Simulation summary

wurtzite AlAs [P63mc] by PET-MAD-S 1.6 (machine-learned potential) -> C44 31.80 GPa
VPt3 [Pm-3m], (111) surface, 9.1 Å film by DFT-PBEsol -> electronic density of states near the Fermi level (within about 0.2 eV) 1.230 states/eV per atom, spin polarisation in the vicinity of the Fermi level 61.26 %, maximum atom-resolved spin moment 1.262 μ_B
4H-SiC, (10-10) surface, 10.7 Å film, hydrogen-capped by DFT-PBE -> CBM depth below vacuum 2.34 eV
3R-MoSSe [R3m], sheet, 1 layer by DFT (LDA) -> computed E_g (direct) 1.707 eV
epsilon-GaTe [P-6m2], sheet, 2 layers by DFT-PBE -> E_vac − E_VBM 4.88 eV; vs experiment: GaTe (C2/m): ionisation energy 4.95 eV
layered LiCoO2 [R-3m], neutral Co vacancy, 28-atom cell by DFT-PBE -> average nearest-neighbor outward relaxation at the defect site 0.178 Å, largest displacement magnitude among host-lattice atoms 0.191 Å
BiSb3Te6, 2D sheet by AM05 -> E_vac − E_VBM 4.89 eV
Ge5Si [P3m1], (11-20) surface, 4.0 Å film, hydrogen-capped by RPBE -> E_vac − E_VBM 4.91 eV
B1 CdSe, (110) surface, 8.0 Å film by DFT (LDA) -> work function Φ 5.16 eV
La3YO6 [P3m1], neutral O vacancy (site 4 of 6), 30-atom cell by DFT-PBE -> average nearest-neighbor outward relaxation at the defect site 0.017 Å, largest displacement magnitude among host-lattice atoms 0.106 Å
Y2O3, (0001) film, about 10 Å thick, with Ga for the outermost Y by DFT-PBEsol -> CBM depth below vacuum 2.60 eV
Ta2O5 [Pmmn], (010) surface, 19.7 Å film by DFT (r2SCAN) -> CBM depth below vacuum 4.33 eV; vs experiment: Ta2O5 (phase not stated): electron affinity 3.3 eV
FeCu [P4/mmm], (110) surface, 5.2 Å film by DFT-PBE -> work function Φ 4.22 eV
ZrTiSi4 [Amm2], (010) surface, 3.6 Å film by DFT (LDA) -> surface energy σ 2.32 J m-2
TiTaC [P3m1], (11-20) surface, 9.2 Å film by optB88-vdW -> electronic density of states near the Fermi level (within about 0.2 eV) 0.778 states/eV per atom
SnGeSi2O8 [C2], neutral O vacancy (site 2 of 4), 24-atom cell by HSE06@PBE -> computed maximum gap around the Fermi energy 4.822 eV, computed energy of the lowest unoccupied state relative to the highest occupied state 4.822 eV
CrMn3Te4 [P-3m1] by SevenNet-0 (machine-learned potential) (remark: not the ground state) -> atomic volume 22.6 A^3/atom
ordered NiGe0.5Si0.5 [Pmn2_1] by SevenNet-0 (machine-learned potential) -> atomic volume 12.9 A^3/atom
ScZnAlO4 [R3m] by MACE-MPA-0 (machine-learned potential) -> Voigt–Reuss–Hill shear modulus 22.37 GPa, aggregate Young's modulus Y (VRH) 63.90 GPa, C11 196.0 GPa, C12 176.4 GPa, C13 82.30 GPa, C33 264.8 GPa
Ti4C3N [R-3m], B substituting for N, 1 in 4 by DFT (r2SCAN) -> ΔE_sub 2.93 eV
L11 PtCu [R-3m], (10-10) surface, 5.5 Å film by vdW-DF-C09 -> electronic density of states near the Fermi level (within about 0.2 eV) 0.770 states/eV per atom
RuNiGeSi [P2_1] by DFT-PBE (remark: doubtful) -> Voigt–Reuss–Hill shear modulus 81.53 GPa, aggregate Young's modulus Y (VRH) 212.0 GPa, Poisson's ratio (Voigt–Reuss–Hill average) 0.300, longitudinal sound speed in the polycrystalline material 5.869 km s⁻¹, polycrystalline transverse sound velocity 3.137 km s⁻¹, θ_D from elastic constants 443.1 K
SnGe2Sb2Te6 [Cm], gallium replacing germanium (GaGe) (site 1 of 2), 1 in 6 by rVV10 -> electronic density of states near the Fermi level (within about 0.4 eV) 0.222 states/eV per atom
epsilon-FeSi-type NiSi, (001) surface, 9.0 Å film by WC (remark: doubtful: it includes the strain energy of another functional's geometry) -> surface energy σ 1.09 J m-2
SnGe2 [P3m1], silicon replacing germanium (SiGe) (next to 4 Sn), 1 in 16 by DFT (r2SCAN) -> a-axis lattice constant 4.226 Å, lattice parameter c 10.35 Å, mean dopant-site bond length (CN = 4) 2.588 Å, relative change in mean atomic volume -0.494 %
ordered Ge0.5Si0.5O2 [Cmmm], (100) surface, 6.1 Å film by DFT-PBEsol -> surface energy σ 1.00 J m-2
SrHfO3 [Pnma], (001) surface, 11.5 Å film by DFT-PBEsol -> CBM depth below vacuum 2.01 eV
MoSi3C4 [P3m1], (11-20) surface, 6.2 Å film by PET-MAD-S 1.6 (machine-learned potential) -> surface energy σ 2.44 J m-2
RuIr [R-3m], (11-20) surface, 5.4 Å film by DFT-PBEsol -> electronic density of states near the Fermi level (within about 0.2 eV) 1.225 states/eV per atom
CaCdF4 [P4/mmm], (101) surface, 6.4 Å film by revPBE+D3(BJ) -> CBM depth below vacuum 3.59 eV
TiO2 [Pnma], (001) surface, 4.5 Å film by DFT-PBEsol -> E_vac − E_VBM 6.42 eV; vs experiment: TiO2 (P42/mnm): ionisation energy 7.57 eV (single crystal, (001) face, UPS work function plus XPS valence-band edge)
AlIn2Ga3Sb6 [C222] by DFT-PBEsol -> electronic density of states near the Fermi level (within about 0.4 eV) 0.396 states/eV per atom, enthalpy of mixing ΔH_mix from the C222 end members InGaSb2 and AlGaSb2 -6.447 meV atom⁻¹